DFT results

crystal; space group; case; method; remark; result; experimental value
Al4Se3S; P3m1; -; MACE-MPA-0+D3(BJ) (machine-learned potential); -; volume 23.7 Å3/atom; -
Ruddlesden-Popper Sr2SnO4; I4/mmm; +2% biaxial strain in the (001) plane; GGA-PBEsol; -; volume 15.2 Å3/atom; -
Lu2AgTl; Fm-3m; under 1.5 GPa pressure; PET-MAD-S 1.6 (machine-learned potential); -; wavenumber of the lowest-lying optical phonon at the Brillouin zone centre (negative if imaginary) 76.39 1/cm; -
Ti2Fe3Ga; P6_3/mmc; using the Zr2Fe3Ga cell parameters; PW91; doubtful; "mean density of states in a window of roughly ±0.4 eV centred on EF 0.774 states/eV per atom; near-EF spin polarization -10.57 %; largest single-site spin moment (m_max) 1.952 Bohr magnetons"; -
LaLuAl2O6; I-42m; +1% biaxial strain parallel to (001); MACE-MPA-0 (machine-learned potential); -; "elastic strain energy 1.974 meV per atom; mean in-plane stress σ∥ (positive = tensile) 2.926 GPa"; -
laurite (RuS2); -; +1.5% biaxial strain parallel to (001); PET-OMat-S (machine-learned potential); -; volume 15.4 Å3/atom; unstrained RuS2 (Pa-3): volume 14.72 Å³/atom (diffraction)
Si2GeN4; P2_1/m; uniaxially strained by +2% along [100]; DFT-LDA; -; calculated direct gap Eg,dir 3.873 eV; -
Na3HF2; C2/m; +1.6% uniaxial strain along [100]; GGA-PBE; -; "maximum first-shell bond length around fluorine 2.392 Å; average strain perpendicular to the loading direction -0.338 %"; -
Si2N2O; Cmc21; -; GGA-PBE; -; "lattice parameter a 8.966 Å; length of lattice vector b 5.549 Å; c lattice constant 4.898 Å; ρ 2.731 g/cm³; mean distance to the closest neighbouring atom 1.677 Å; minimum first-shell distance around Si 1.639 Å"; a = 8.872, b = 5.492, c = 4.849 Å (diffraction, on the paper's own axes), density 2.81 g/cm³ (orthorhombic, theoretical density)
Cu2SSe; P3m1; under 20 GPa pressure; GGA-PBE; -; mean density of states in a window of roughly ±0.4 eV centred on EF 0.290 states/eV per atom; -
Cu2TlGaS4; I-4; -; GGA-PBEsol; -; formation energy from the elements -0.43 eV atom⁻¹; -
Sn3SiO8; Immm; -; GGA-PBE; -; formation energy from the elements -1.78 eV atom⁻¹; -
PtCu5Sn6; C2/m; +3% biaxial strain parallel to (001); GGA-PBEsol; -; "maximum first-shell bond length around tin 2.820 Å; lattice strain Δd/d0 of the (001) planes -2.526 %"; -
K2RbScCl6; Fm-3m; -; PET-MAD-S 1.6 (machine-learned potential); -; formation energy from the elements -2.29 eV atom⁻¹; -
HfTi2V2N5; R-3m; +1.6% uniaxial strain along [0001], other dimensions held; PET-OMat-S (machine-learned potential); -; "elastic strain energy 3.172 meV per atom; uniaxial stress (tension positive) 6.452 GPa"; -
Be3AlPBi2; P-6m2; under 8 GPa pressure; WC; -; calculated band-gap energy 0.00 eV; -
MgZn5Se3Te3; P3m1; strained +1.12% in shear between [11-20] and [0001]; HSE06@PBE; -; calculated direct gap Eg,dir 1.549 eV; -
BiAlO3; R3m; -; GLLB-SC; -; hole effective mass mh* harmonically averaged over directions 1.743 m_0; -
α-Si3N4; P31c; +0.8% biaxial strain in the (0001) plane; PET-MAD-S 1.6+D3(BJ) (machine-learned potential); -; "elastic strain energy 1.968 meV per atom; mean in-plane stress σ∥ (positive = tensile) 3.776 GPa"; -
Hf3Si3N8; R3; -; PET-OMat-S (machine-learned potential); -; wavenumber of the lowest-lying optical phonon at the Brillouin zone centre (negative if imaginary) 86.80 1/cm; -
InS; P6_3mc; -; DFT-LDA; -; "⟨vF⟩ 4.232 10⁵ m/s; total-energy difference E − E_Pnnm 279.0 meV per atom"; -
Si2GeO6; C222; uniaxially strained by +2.4% along [100]; PET-OMat-S (machine-learned potential); -; "elastic strain energy 3.212 meV per atom; uniaxial stress (tension positive) 2.903 GPa"; -
Pt4GeSi; P-6m2; -; CHGNet 0.3.0 (machine-learned potential); -; volume 15.6 Å3/atom; -
Ba3HfZr2O9; P4/mmm; -; r²SCAN; -; me* 0.53 m_0; -
trigonal IrTe2; -; -; MACE-MPA-0 (machine-learned potential); doubtful: it includes the strain energy of another functional's geometry; formation energy from the elements -0.27 eV atom⁻¹; -
Au2PbCO; Amm2; -; GGA-PBEsol; doubtful; mean density of states in a window of roughly ±0.2 eV centred on EF 0.327 states/eV per atom; -
WMo; Ama2; +2.4% uniaxial strain along [010], other dimensions held; r²SCAN; -; "mean distance to the closest neighbouring atom 2.613 Å; minimum first-shell distance around W 2.556 Å; maximum first-shell bond length around tungsten 3.153 Å"; -
In2PSb; R-3m; +3% biaxial strain in the (0001) plane; LAK; -; "mean density of states in a window of roughly ±0.2 eV centred on EF 0.475 states/eV per atom; ⟨vF⟩ 7.364 10⁵ m/s"; -
CoAl; P6_3/mmc; using the CoCu cell parameters; GGA-PBE; -; "c-axis unscreened plasma energy 7.825 eV; bulk resistivity × MFP, directional mean 6.723 10⁻¹⁶ Ω m²; basal-plane resistivity scaling figure of merit (ρ0λ) 10.18 10⁻¹⁶ Ω m²; c-axis resistivity–mean free path product 4.003 10⁻¹⁶ Ω m²"; -
rhombohedral BaTiO3; -; +2% axial strain along [0001] at fixed cross-section; GGA-PBE; -; calculated band-gap energy 2.72 eV; unstrained BaTiO3 (tetragonal, P4mm): band gap 3.2 eV
HfPt3Se8; C2/m; -; r2SCAN+rVV10; -; volume 23.1 Å3/atom; -
half-Heusler MgCuSb; F-43m; +1.5% biaxial strain in the (001) plane; AM05; without LO-TO splitting; maximum zone-center phonon frequency (no LO-TO splitting) 222 1/cm; -